First-principles data

cubic BAs by GW (G0W0 from PBE) → calculated E_gap 1.85 eV [experimental value: band gap = 1.83 eV (zincblende, single crystal, UV-Vis transmission)]
Br4 Cd1 Na2 in Cmmm, -0.75% strain applied along the [001] axis by r²SCAN (remark: doubtful) → m_h* (harmonic average over directions) 1.903 mₑ
Ca1 H1 Hg1 P1 in R-3m by r²SCAN → calculated E_gap 0.87 eV
Co1 Ge1 Ir1 Sc1 in F-43m, under 5 GPa pressure by optB88-vdW → DOS near E_F (about ±0.2 eV) 0.328 states/eV per atom, average Fermi velocity 4.362 10⁵ m/s, electron spin polarization in an energy window around E_F 86.73 %, maximum site-projected spin moment 0.931 μB
VO2(R), shear strain of +3.38% between the [110] and [001] directions by r²SCAN → net spin moment 0.33 μB per atom
Cd3 Mg2 S3 Te2 in R3m by SCAN0 → calculated direct band gap 1.855 eV
Au1 Ge1 Sb1 in F-43m by PBEsol → C44 16.61 GPa, ν (Hill average) 0.395, longitudinal sound velocity v_l (polycrystalline) 3.527 km/s, polycrystalline shear wave velocity 1.471 km/s, Debye characteristic temperature from elastic data 174.4 K
H1 Na1 Se1 in Cc by PBEsol → total (electronic + ionic) dielectric constant 5.2
S2 Ta1 in R-3m, shear strain of +0.75% between the [11-20] and [0001] directions by LDA → DOS near E_F (about ±0.2 eV) 0.534 states/eV per atom, average Fermi velocity 4.986 10⁵ m/s
Co4 Fe2 Pd1 in R3m by MACE-MPA-0 (machine-learned potential) → C44 48.44 GPa, ν (Hill average) 0.346, longitudinal sound velocity v_l (polycrystalline) 5.294 km/s, polycrystalline shear wave velocity 2.566 km/s, Debye characteristic temperature from elastic data 373.6 K
Ag3 Dy3 Ge1 Si2 in P-62m by PET-OMat-S (machine-learned potential) → bulk modulus B 86 GPa
Cu3 Mo1 Ti4 in P4/mmm by PBEsol+DMFT → largest long-lived d-shell local moment in the paramagnetic state 0.614 μB, max. instantaneous d moment 1.749 μB, quasiparticle mass renormalization 1.443